Q: What does AM05 give for CsCl-type NbRu?
A: The average volume per atom is 15.4 Å3/atom.
Experiment gives NbRu (Pm-3m) a volume of 16.14 Å³/atom (diffraction).

Q: What does PET-MAD-S 1.6 (machine-learned potential) give for Ag5FI4 (space group I4/mmm)?
A: The heat of formation is -0.47 eV per atom.

Task: estimate the DFT (LDA) result for indium bismuthide (InBi) (space group P4/nmm).
Answer: electronic density of states near the Fermi level (within about 0.4 eV) 0.354 states/eV per atom

Task: estimate the DFT-PBEsol result for a sheet of WMoS3Se (remark: doubtful).
Answer: conduction band minimum below the vacuum level 4.06 eV

Q: What does LDA+U give for orthorhombic PVO4 (space group Cmcm) (spins alternating (001) planes)?
A: The calculated minimum direct energy gap is 2.549 eV.

Task: estimate the revPBE result for alpha-NaAlO2 (space group R-3m) (-0.5% uniaxial strain along [1-100]) (remark: doubtful).
Answer: orientationally averaged effective hole mass (harmonic average) 1.093 m_0

Q: What does DFT-PBE give for yttrium orthoferrite (YFeO3) (space group R-3)?
A: The magnetization M is 0.00 μB/atom.

Q: What does r²SCAN+SOC give for the mercury zinc selenide HgZnSe2 (space group P6_3mc)?
A: The heat of formation is -0.53 eV per atom.

Q: What does DFT-PBEsol give for D019 trititanium aluminide?
A: The average volume per atom is 16.1 Å3/atom.
Experiment gives it a volume of 16.72 Å³/atom (300 K, diffraction).

Q: What does DFT (LDA) give for Au3InSn4 intermetallic (space group P-3m1) (-1.5% biaxial strain in the (11-20) plane)?
A: The average volume per atom is 23.3 Å3/atom.

Task: estimate the DFT-r2SCAN result for the zirconium aluminum antimonide Zr6AlSb (space group P-6m2) (at 7.5 GPa).
Answer: average volume per atom 20.3 Å3/atom

Task: estimate the DFT-PBEsol result for manganese silicon nitride (MnSiN2) (space group Cm) (-1.5% uniaxial strain along [001]).
Answer: distance from Si to its farthest first-shell neighbor 1.759 angstrom and mean transverse strain ε_trans 0.291 %

Task: estimate the PET-OMAD-S (machine-learned potential) result for PbMg2SSe2 (space group P-3m1).
Answer: average volume per atom 21.9 Å3/atom

Task: estimate the MACE-MPA-0 (machine-learned potential) result for the cesium silver scandium chloride Cs2AgScCl6 (space group Fm-3m).
Answer: average volume per atom 29.9 Å3/atom

Task: estimate the PBE+D3(BJ) result for the titanium tin sulfide TiSn3S8 (space group Pm) (+0.8% biaxial strain in the (001) plane).
Answer: electronic density of states near the Fermi level (within about 0.4 eV) 0.130 states/eV per atom, strain energy Es 1.166 meV per atom and average in-plane stress (σxx + σyy)/2 (tensile > 0) 1.116 GPa

Task: estimate the DFT-r2SCAN result for rocksalt scandium monosulfide (+4.5% biaxial strain in the (111) plane).
Answer: average volume per atom 18.5 Å3/atom
In experiments on unstrained ScS (Fm-3m), the volume is 17.23 Å³/atom (diffraction).